Crystal, Space group, Case, Method, Remark, Result, measured
B4Si4Ge4As3P, P2, -, HSE06, -, calculated band gap 0.62 eV, -
Ta2Ni2GeSi, Pmc21, "(010) surface, 7.1 Å film", PBEsol, -, N(E) within ~0.2 eV of EF 0.845 states/eV per atom, -
YSi2, P6/mmm, "(10-11) surface, 7.8 Å film", r²SCAN+SOC, doubtful, N(E) within ~0.2 eV of EF 0.309 states/eV per atom, -
corundum-type vanadium sesquioxide, R-3c, "(11-20) facet, 7.2 Å film", r²SCAN+D3(BJ)-ATM, -, spin polarization near EF 100 %, -
Y2Rh2Au, P4/mbm, "(100) facet, 10.7 Å film", r²SCAN, -, mean nearest-neighbour (NN) spacing 2.748 Å; slab thickness d between the centres of the outermost atoms 9.488 Å; shortest interatomic contact 2.661 Å, -
RuSeTe, P21/c, "(010) facet, 12.3 Å film", HSE06, -, surface energy γ 1.11 J/m², -
Pt2Sn3, P63/mmc, "scandium replacing tin (10-fold site), 4.17% Sc", HSE12s, -, N(E) within ~0.4 eV of EF 0.262 states/eV per atom, -
TiRhCoIn, I-4m2, "neutral rhodium monovacancy, 32-atom cell, from the pure elements", PBEsol, -, energy of formation 1.15 eV, -
SrPdSb, P63/mmc, -, HISS, -, calculated band gap 0.00 eV, -
CaCoS2O8, C2/m, -, r²SCAN, -, max. atomic spin moment ms 2.655 μ_B, -
Mg2Zn3Se5, I-4m2, "(100) facet, 4.1 Å film", PBEsol, -, electron affinity (EA) 3.46 eV, -
Mg4CdHgZn2Se8, Pm, -, r²SCAN, -, effective mass of electrons 0.15 mₑ, -
Ni3Sb2As2, P21/c, "(010) facet, 6.4 Å film", r²SCAN, -, mean nearest-neighbour (NN) spacing 2.365 Å; slab thickness d between the centres of the outermost atoms 5.229 Å; shortest interatomic contact 2.281 Å, -
Cd5ZnS2Te4, P1, "phosphorus replacing tellurium (site 3 of 4), 1 in 8", optB88-vdW, doubtful: it includes the strain energy of another functional's geometry, substitution energy E_sub 1.23 eV, -
Cd2HgS3, Cm, "neutral mercury monovacancy (site 2 of 2), 36-atom cell", LDA, -, calculated widest gap in the density of states around EF 0.643 eV; calculated highest occupied to lowest unoccupied eigenvalue gap 0.000 eV, -
AlH3 (aluminum hydride), Cmcm, -, MN15-L, -, calculated widest gap in the density of states around EF 3.249 eV; calculated highest occupied to lowest unoccupied eigenvalue gap 3.249 eV, "AlH3 (R-3c): optical gap 3.72 eV (powder, UV-vis diffuse reflectance absorption edge)"
BaY2O2, I4/mmm, "(101) facet, 7.7 Å film", PBEsol, -, calculated band gap 0.00 eV, -
LaY2Fe9, R-3m, -, PBEsol, -, volume per atom 14.6 A^3/atom, -
Sn2SbTeSe3, C2, -, r²SCAN, -, volume per atom 30.0 A^3/atom, -
Mn2Al3Si2, Cm, -, PBEsol, -, "lattice constant a 8.232 Å; cell length b 2.982 Å; lattice constant c 8.236 Å; volumetric mass density 4.488 g/cm3; mean nearest-neighbour (NN) spacing 2.436 Å; ∠(a, c) of the conventional cell 115.3 °", -
Mg2ZnO3, Cmc21, "(110) facet, 9.8 Å film", r²SCAN, -, calculated band gap 3.09 eV, -
InGa2As2Sb, Cm, "(010) facet, 6.3 Å film", PBEsol, -, surface energy γ 0.60 J/m², -
PtSe2, -, "Cl substituting for Se in a sheet, 12.5% Cl", TPSS, doubtful, WF 4.70 eV, -
SrYSe2F, P4/nmm, -, PET-MAD-S 1.6+D3(BJ) (machine-learned potential), -, compression modulus 56 GPa, -